We ran TM on hexagonal LiO (No. 194) (initial structure: P63/mmc) and found that its volume per atom is 8 A^3/atom. As measured, LiO (P63/mmc) has a volume of 8.37 Å³/atom (diffraction).
We ran r2SCAN+rVV10 on SrPtIn (No. 62) and found that its volume per atom is 24 A^3/atom.
When Cd6ZnTe7 (No. 160) is calculated with Stillinger-Weber (force field), the volume per atom is 33 A^3/atom.
We ran DFT-PBEsol on Ti3Re8Al (No. 156) and found that its volume per atom is 16 A^3/atom.
When KRb2Ag3O6 (No. 12) is calculated with MACE-MPA-0 (machine-learned potential), the volume per atom is 18 A^3/atom.
When PdNi3GeSi3 (No. 146) ([11-20] axis strained uniaxially by +2%) is calculated with SevenNet-0 (machine-learned potential), the volume per atom is 13 A^3/atom.
We ran SevenNet-0 (machine-learned potential) on Ca2MoO5 (No. 5) and found that its volume per atom is 16 A^3/atom.
When Y2Pt10Cd3Ga (No. 38) is calculated with DFT-PBEsol, the volume per atom is 17 A^3/atom.
We ran PET-OMAD-S (machine-learned potential) on Sn6Cd2TeSe7 (No. 139) and found that its volume per atom is 26 A^3/atom.
We ran HSE12 on WAu3 (No. 59) ([010] axis strained uniaxially by +1.5%) and found that its volume per atom is 17 A^3/atom.
When C4H6O2 (P21/c) (at 3 GPa) is calculated with r2SCAN+D3(BJ), the volume per atom is 7 A^3/atom. As measured, C4H6O2 (P21/c) at ambient pressure has a volume of 8.96 Å³/atom (180 K, diffraction).
When CuBC4N4 (No. 215) (under biaxial strain of -1% in the (110) plane) is calculated with DFT-PBEsol, the volume per atom is 15 A^3/atom.
We ran DFT-r2SCAN on Mn2PtNi6 (No. 12) and found that its volume per atom is 12 A^3/atom.
When KAsSeTe (No. 160) is calculated with DFT-HSE06, the volume per atom is 29 A^3/atom.
We ran BEEF-vdW on WNb2S4Se2 (No. 156) and found that its volume per atom is 22 A^3/atom.
When PtNi4 (No. 139) (AFM, alternating (110) planes) is calculated with DFT-PBEsol, the volume per atom is 11 A^3/atom.
We ran DFT-r2SCAN on Cs2InBiI6 (No. 225) and found that its volume per atom is 50 A^3/atom.
We ran DFT-HSE06 on Ru4Co2PdNi (Amm2) (remark: doubtful) and found that its volume per atom is 13 A^3/atom.
When Ba2SO (No. 12) (P2/m chemical order, 25% hetero-pairs) is calculated with DFT-PBEsol, the volume per atom is 25 A^3/atom.
We ran DFT-PBEsol on CuAg2Se (No. 12) and found that its volume per atom is 17 A^3/atom.
When AuAlTeSe (No. 99) is calculated with DFT-PBEsol, the volume per atom is 22 A^3/atom.
We ran DFT-HSE06 on MnPtFe4 (No. 65) and found that its volume per atom is 14 A^3/atom.
When Nb5Pb (No. 65) is calculated with DFT-PBEsol, the volume per atom is 18 A^3/atom.
When CaMnRuGe2 (I-4m2) (spins parallel) is calculated with AM05, the volume per atom is 17 A^3/atom.
When GaBN2 (No. 156) (under biaxial strain of +1% in the (0001) plane) is calculated with DFT (LDA), the volume per atom is 9 A^3/atom.
We ran DFT-r2SCAN on Ba2IrPtS6 (No. 225) and found that its volume per atom is 22 A^3/atom.
We ran HISS on Nb2RuAl3 (No. 194) and found that its volume per atom is 15 A^3/atom.
When C5H5ClIN (No. 11) ([001] axis strained uniaxially by -2.25%) is calculated with rVV10, the volume per atom is 14 A^3/atom. Experimentally, unstrained C5H5ClIN (P21/m) has a volume of 14.63 Å³/atom (295 K, diffraction).
When Bi5CN4 (No. 87) is calculated with DFT-r2SCAN (remark: doubtful: it relaxed to a cell whose proportions differ from the given one's by over 8%), the volume per atom is 18 A^3/atom.
We ran WC on InCuSb (F-43m) and found that its volume per atom is 22 A^3/atom.
When CrAu3 (No. 221) (parallel spin alignment) is calculated with DFT-r2SCAN, the volume per atom is 17 A^3/atom.
When SrMoS4 (No. 141) (under biaxial strain of +1.5% in the (001) plane) is calculated with DFT-r2SCAN, the volume per atom is 30 A^3/atom.